Calculated properties

LDA gives rock-salt ZrN (#225) (at 10 gigapascals) an electronic density of states near the Fermi level (within about 0.2 eV) of 0.311 states/eV per atom, an average electron speed at the Fermi level of 10.70 10⁵ m/s, a polycrystalline shear modulus in the Voigt-Reuss-Hill approximation of 183.8 GPa, a Young's modulus E in the Hill approximation of 464.3 GPa, an elastic constant C11 of 720.7 GPa and an elastic constant C12 of 129.1 GPa. Measurements on ZrN (Fm-3m) at ambient pressure find a C12 of 88 GPa (295 K, neutron scattering). Measurements on ZrN (cubic rocksalt, Fm-3m) at ambient pressure find a shear modulus of 157 GPa. Measurements on ZrN (fcc, Fm-3m) at ambient pressure find a Young's modulus of 510 GPa. Measurements on ZrN (rock salt, Fm-3m) at ambient pressure find a C11 of 471 GPa. PBE gives Ag2SnF6 (#162) a lowest q = 0 optical phonon frequency ν_opt (minus sign if imaginary) of 27.56 cm-1. LDA predicts that ScGe2SbTe5 (#156) has a conduction-band effective mass of 0.38 m_e. PBEsol predicts that CuC6 (P6/mmm) has a unit-cell parameter a of 4.322 angstrom, a ρ of 3.640 g/cm3 and a mean nearest-neighbour (NN) spacing of 1.562 angstrom. r2SCAN gives HfZrTiSe6 (#156) a formation energy from the elements of -1.07 eV/atom. PBE predicts that HfZrSi4 (F222) has a formation energy from the elements of -0.54 eV/atom. SevenNet-0 (machine-learned potential) predicts that ordered ZrVW0.5Mo0.5 (#12) has an incompressibility of 169 GPa. PET-OMat-S (machine-learned potential) predicts that ordered Sn0.5Ge0.5 (#156) (-1.2% isotropic strain within the (0001) plane) has a strain energy of 2.696 meV/atom and an average in-plane stress (tensile positive) of -1.185 GPa. PET-OMAD-S (machine-learned potential) gives L10 NiCu (P4/mmm) (+4.5% biaxial strain in the (100) plane, other dimensions held) a lowest q = 0 optical phonon frequency ν_opt (minus sign if imaginary) of 157.8 cm-1. PBE gives Cu a unit-cell parameter a of 3.641 angstrom, a ρ of 8.747 g/cm3 and a mean nearest-neighbour (NN) spacing of 2.574 angstrom. As measured, Cu (Fm-3m) has a = 3.6 Å (fcc, 293 K) and a density of 8900 kg/m³ (300 K). r2SCAN+rVV10 gives ordered Zr0.5Ti0.5Si0.5Ge0.5 (#6) a calculated bandgap of 0.00 eV. PBEsol predicts that SnZrSe3 (R3m) has a mean atomic volume of 29.3 Å³ per atom.